Hf2SnGeO8 (Cmmm), +1.5% biaxial strain in the (010) plane
functional: PET-MAD-S 1.6 (machine-learned potential)
volume: 12 Å³ per atom

orthorhombic germanium selenide
functional: rVV10
lattice constant a: 11.26 Å
lattice constant b: 3.947 Å
lattice constant c: 4.491 Å
density: 5.045 g/cm³
mean distance to the nearest neighbour: 2.618 Å
experimental value: a = 4.44, b = 3.86, c = 10.81 Å (orthorhombic layered, on the paper's own axes), density 5.529 g/cm³ (orthorhombic)

ordered Ta0.25Nb0.75Co2 (P-4m2), -1% (001) biaxial strain
functional: MACE-MPA-0 (machine-learned potential)
volume: 13 Å³ per atom

ordered Zr0.5Ti0.5N (P-6m2)
functional: PET-OMAD-S (machine-learned potential)
remark: without LO-TO splitting
highest zone-center phonon frequency: 672 cm⁻¹

ordered Mg0.5Zn0.5S0.25Se0.75 (P3m1)
functional: GGA-PBEsol
remark: without LO-TO splitting
highest zone-center phonon frequency: 338 cm⁻¹

gamma-CuBr (F-43m), +1.6% uniaxial strain along [110]
functional: BLYP
lowest optical phonon at the zone centre (negative if imaginary): 102.4 cm⁻¹

SnCuNiCo (P21/m), uniaxially strained by +1.5% along [001]
functional: vdW-DF-cx
net magnetic moment: 0.3 μB per atom

Ni2FeCrP2 (P-62m), -3% (0001) biaxial strain
functional: GGA-PBE
net magnetic moment: 0.4 μB per atom

In3PSb2 (I4/mmm), +1.6% uniaxial strain along [100], other dimensions held
functional: GGA-PBE
density of states within about 0.2 eV of the Fermi level: 0.627 states/eV per atom
energy relative to the unstrained cell: 1.511 meV/atom
uniaxial stress, positive in tension: 1.099 GPa

MgCNi3 (Pm-3m)
functional: r²SCAN
density of states within about 0.2 eV of the Fermi level: 0.839 states/eV per atom

ZnCuO2 (P3m1)
functional: revPBE
volume: 12 Å³ per atom

B2 ScAl (Pm-3m)
functional: GGA-PBEsol
density of states within about 0.2 eV of the Fermi level: 0.396 states/eV per atom
mean Fermi velocity: 4.563 10⁵ m/s
shear modulus (Hill average): 44.40 GPa
Young's modulus (Hill average): 112.7 GPa
elastic constant C11: 98.20 GPa
elastic constant C12: 72.86 GPa